crystal  symmetry  case  method  atomic volume [Å³/atom]  measured
ordered Hf0.6Zr0.4N  C2/m  -1.6% strain applied along the [001] axis  DFT-PBE  12  -
InGa2P3  Imm2  -  DFT-PBEsol  22  -
InBP2  P-4m2  under biaxial strain of +2% in the (001) plane  SevenNet-0 (machine-learned potential)  18  -
InGaAlN3  Cc  +1.6% strain applied along the [010] axis  PET-OMAD-S (machine-learned potential)  12  -
CaF2-type CoSi2  -  under biaxial strain of -2.25% in the (111) plane  DFT-PBE  13  unstrained CoSi2 (Fm-3m): volume 12.87 Å³/atom (diffraction)
WMoC  P3m1  -3% strain applied along the [1-100] axis  DFT-PBEsol  12  -
FeCoPtNi  Pmmm  -  optB88-vdW  12  -
TaSiC2  P3m1  +2.25% strain applied along the [0001] axis  DFT-PBE  13  -